DFT results

- AgCuAl2O4 (space group P-6m2): GGA-PBEsol (remark: doubtful) reciprocal of the direction-averaged inverse hole effective mass 6.704 mₑ
- NaS2Y (space group R-3m, rhombohedral): LDA V/N 21 Å³/atom [measured: volume 22.49 Å³/atom (302 K, diffraction)]
- MgH2CdO2Cl2 (space group P3m1): AFQMC cohesion energy 3.605 eV per atom
- CaGe4O9 (space group C2, monoclinic), -1% isotropic strain within the (010) plane: LDA V/N 12 Å³/atom
- Ag2MnS4Sn (space group I-42m, tetragonal): r2SCAN+rVV10 V/N 20 Å³/atom
- A-La2O3: GGA-PBEsol (remark: without LO-TO splitting) highest Γ-point phonon frequency 439 cm⁻¹ [measured: highest zone-centre phonon 408 cm⁻¹ (single crystal, Raman spectroscopy)]
- Si3C (space group C2/m): GGA-PBEsol electronic DOS in a window of about ±0.2 eV centered on the Fermi energy 0.263 states/eV per atom
- ordered Cd0.75Zn0.25O (space group P-43m, cubic), -1% isotropic strain within the (110) plane: MACE-MPA-0+D3(BJ) (machine-learned potential) (remark: without LO-TO splitting) highest Γ-point phonon frequency 496 cm⁻¹
- Cd2O4Pb (space group C2/m, monoclinic): GGA-PBEsol minimum optical phonon frequency ω_min at the Γ point (imaginary modes negative) 53.95 cm⁻¹
- RuNiGe (space group P4/nmm): r2SCAN+rVV10 E_form -0.1 eV per atom
- V3W2 (space group R-3m): GGA-PBEsol electronic DOS in a window of about ±0.2 eV centered on the Fermi energy 1.024 states/eV per atom, Hill shear modulus 68.10 GPa, modulus of elasticity (Hill average) 187.0 GPa, C11 329.1 GPa, C12 201.2 GPa, C13 207.5 GPa
- RhSr2 (space group Fm-3m, cubic): MACE-MPA-0 (machine-learned potential) V/N 34 Å³/atom
- IrRh (space group R-3m, rhombohedral): GGA-PBEsol V/N 14 Å³/atom
- Sr2AlTaO6 (space group I4/m): HSE (remark: without LO-TO splitting) highest Γ-point phonon frequency 879 cm⁻¹
- In2ZnGeN4 (space group I-4): GGA-PBEsol minimum optical phonon frequency ω_min at the Γ point (imaginary modes negative) 131.3 cm⁻¹
- ordered Al0.75In0.25P0.25As0.25Sb0.5 (space group Cm, monoclinic): MACE-MPA-0 (machine-learned potential) V/N 27 Å³/atom
- ordered K0.5Rb0.5AlO2 (space group I-4, tetragonal): HSE06+BSE binding energy Eb of the lowest-energy direct exciton 0.710 eV, refractive index n at 589 nm with electron-hole interaction 1.728
- BiNa2Rb (space group Fm-3m, cubic): r2SCAN+D3(BJ) V/N 31 Å³/atom
- AgBa2Zn3 (space group R-3m, rhombohedral): HSE calculated energy gap 0.0 eV
- Sc2InN3 (space group P-3m1), at 2 GPa: GGA-PBEsol (remark: without LO-TO splitting) highest Γ-point phonon frequency 624 cm⁻¹
- AlHf4 (space group I4/m, tetragonal): r2SCAN-L electronic DOS in a window of about ±0.2 eV centered on the Fermi energy 1.169 states/eV per atom
- InNb5 (space group P4/mmm, tetragonal), +2.4% isotropic strain within the (001) plane: r²SCAN electronic DOS in a window of about ±0.2 eV centered on the Fermi energy 0.733 states/eV per atom, elastic strain energy 16.74 meV/atom, mean in-plane stress σ∥ (positive = tensile) 5.931 GPa
- GaS (space group R-3m, rhombohedral), [11-20], [0001] shear strain component = +2.25%: PET-OMat-S+D3(BJ) (machine-learned potential) elastic strain energy 0.373 meV/atom, σ_shear 0.239 GPa
- InRuZr2 (space group P4/mmm, tetragonal), under an applied pressure of 4 GPa: r²SCAN minimum optical phonon frequency ω_min at the Γ point (imaginary modes negative) 85.38 cm⁻¹